Formula  Symmetry  experiment  Theory  Remark  Result
BaLa2Au3Ge3  P3m1  -  PBE  -  formation energy -0.82 eV per atom
YGaCl  P-3m1  -  vdW-DF3-opt2  -  formation energy -1.50 eV per atom
MgNi4P2  P4_2/mnm  -  r2SCAN  -  magnetic moment 0.00 μB per atom
CaCu5Sb  P4/nmm  -  r2SCAN  -  magnetic moment 0.00 μB per atom
F|Si3|CH3 at −1% strain with 17×10¹² holes per cm²  -  -  r2SCAN  -  Stark shift of the gap 19 meV
DyPt2Ge2  P4/nmm  -  r2SCAN  4f moments left out  magnetic moment 0.00 μB per atom
PbCl2  Fm-3m  -  r2SCAN, harmonic  -  lowest optical phonon at Γ (negative if imaginary) by r2SCAN 68 cm⁻¹; highest phonon at Γ without the LO shift by r2SCAN 178 cm⁻¹; lowest phonon among the waves that double the cell (negative if imaginary) by r2SCAN 27 cm⁻¹; most imaginary phonon (negative, or 0 if there is none) by r2SCAN 0 cm⁻¹; top of the phonon spectrum by r2SCAN 210 cm⁻¹; mean phonon frequency by r2SCAN 105 cm⁻¹
Si: silicon with 1 C, 2 O and 1 H added, and 1 Si removed, structure 75df8a  -  -  Ours   (PBEsol)  -  energy from the start 0.54 eV
Au2ZrCl6  I4/m  -  r2SCAN+rVV10  -  volume 27.7 Å³ per atom
solid solution of 50 mol% GaSb in GaAs, Zn-doped at a level of 10^19.3 cm⁻³, after growth at 550 °C with anion share 0.3  -  -  HSE (33% exact exchange) defect and phase energies with PBEsol corrections in mass action  -  log10 of the solubility per cm³ 19.77; supersaturation -0.173 eV
platinum on the (111) face of iridium (temperature 250 °C, pressure 10000 Pa)  -  -  Ours   (PBE)  -  lowest exchange energy with the second layer 0.48 eV; barrier of O + H 0.85 eV; barrier of OH + H 0.25 eV; log10 of the cleaning time in seconds -4.40
PdS6Cl2  P2_1/c  -  vdW-DF3-opt2  -  density 2.60 g/cm³; energy above competing phases 33 meV/atom
CAN-structured GaPO4 molecular sieve under 8 bar at 365 K  -  -  PBE-D3(BJ)  -  energy above the quartz form 10.3 kJ/mol per T
Ba3AsN (10-10)  P6_3/mmc  -  r2SCAN+rVV10  -  surface energy 0.54 J/m²
YPtBi  F-43m  -  r2SCAN+rVV10  -  volume 24.8 Å³ per atom
WP2  Pnma  WP2 (Cmc21): volume 14.64 Å³/atom (diffraction)  a learned potential, on a structure that the potential relaxed and DFT didn't  -  volume by a learned potential, on a structure that it relaxed and DFT didn't 14.98 Å³ per atom; formation energy by a learned potential, on a structure that it relaxed and DFT didn't -0.334 eV per atom; energy above rivals by a learned potential, on a structure that it relaxed and DFT didn't 84 meV per atom